Benchmark for Nd3CoGaSe7 (P63)

Lattice constant a. Calculations give 10.21 Å with DFT (PBE). Experiment gives 10.23 Å (powder XRD).

Lattice constant c. Calculations give 6.592 Å with DFT (PBE). Experiment gives 6.427 Å (powder XRD).